DFT results

compound & symmetry & method & remark & result & experiment \\
\hline
Li2MoO4 & Fd-3m & DFT-r2SCAN & - & net magnetic moment μ 0.00 Bohr magnetons per atom & - \\
Co2NbSn & I4/mmm & DFT-r2SCAN & - & mass per unit volume 9.46 g/cc; cohesive energy E_c 4.87 eV per atom & Co2NbSn (AlCu2Mn type, Fm-3m): density = 9.43 g/cm³ (X-ray density) \\
perovskite MnVO3 & Pnma & DFT-r2SCAN & - & mass per unit volume 5.21 g/cc; decomposition energy ΔE_d (compound minus competing phases) 45 meV/atom; cohesive energy E_c 5.64 eV per atom; density of states at the Fermi level 0.26 per eV per atom & - \\
Co3Al3Cr2O12 & R3 & DFT-r2SCAN & - & ΔE_f -2.32 eV per atom & - \\
Li7CuF9 & Fmm2 & DFT-r2SCAN & - & maximum local magnetic moment 0.74 μ_B; μ_0M 0.00 T; energy by which FM order is favored over the best competing order -8 meV per magnetic atom & - \\
CsYW2O8 & P4/nnc & DFT-HSE06 & - & theoretical bandgap 5.95 eV & - \\
potassium tetraperoxovanadate(V) (K3V(O2)4) & I-42m & DFT-r2SCAN & - & atomic volume 14.2 Å³ per atom & - \\
AgP2O6 & P2/m & DFT-r2SCAN & - & ΔE_f -1.77 eV per atom & - \\
cubic caesium sodium bismuth chloride & - & DFT-PBE & - & ΔE_f -1.66 eV per atom & - \\
SrCa4O5 & Immm & DFT-HSE06 & - & theoretical direct band gap 5.20 eV; mass per unit volume 3.76 g/cc; decomposition energy ΔE_d (compound minus competing phases) 21 meV/atom & - \\
magnesium monosulfide (MgS) & Pm-3m & DFT-r2SCAN & - & atomic volume 21.1 Å³ per atom & MgS (Fm-3m): volume = 17.61 Å³/atom (diffraction) \\
ZrWB2 & Amm2 & DFT-PBE & - & atomic volume 11.8 Å³ per atom & - \\
aluminium orthoborate (AlBO3) & C2/m & DFT-HSE06 & - & theoretical direct band gap 8.16 eV & - \\
UGeTe & P4/nmm & DFT-r2SCAN & the magnetic order is undecided & maximum local magnetic moment 2.20 μ_B; μ_0M 0.34 T; magnitude of the spin polarisation of the Fermi-level density of states 76 %; energy by which FM order is favored over the best competing order 0.0 meV per magnetic atom & UGeTe (I4/mmm): ordered moment = 1.5 μB (for U, 4 K, neutron powder diffraction) \\
BaReO3Cl3 & P2_1 & r2SCAN+rVV10 & - & atomic volume 21.8 Å³ per atom & - \\
LiPdCrF6 & P-31c & r2SCAN+U & - & mass per unit volume 4.52 g/cc; decomposition energy ΔE_d (compound minus competing phases) -16 meV/atom & - \\
BeFeCl5 & C2/c & a test of r2SCAN+U's magnetic order (no splitting calculated) & - & HSE06 mean altermagnetic band splitting 0.000 eV & - \\
CsAuTe & Pmma & HSEsol & - & net magnetic moment μ 0.00 Bohr magnetons per atom & - \\
BaSiOS2 & P2_12_12_1 & DFT-PBE & - & atomic volume 24.7 Å³ per atom & - \\
cinnabar-type HgSe & P3221 & DFT-HSE06 & - & theoretical bandgap 1.42 eV & HgSe (F-43m): band gap = 0.0 eV (zero-gap material) \\
Ag7ZrF15 & Cm & DFT-r2SCAN & - & ε_∞ (r2SCAN) 6.07 & - \\
Na4SrP2 & R-3m & HSE06, on r2SCAN's cells & - & HSE06 band gap volume deformation potential -3.66 eV; pressure derivative of the HSE06 energy gap 112.7 meV per GPa & - \\
Zr2ReRh & Pm-3m & DFT-r2SCAN & - & net magnetic moment μ 0.00 Bohr magnetons per atom & - \\
LiGdCd2 & P4/mmm & DFT-r2SCAN & - & maximum local magnetic moment 7.35 μ_B; μ_0M 0.00 T; magnitude of the spin polarisation of the Fermi-level density of states 0.0 %; energy by which FM order is favored over the best competing order -23 meV per magnetic atom & - \\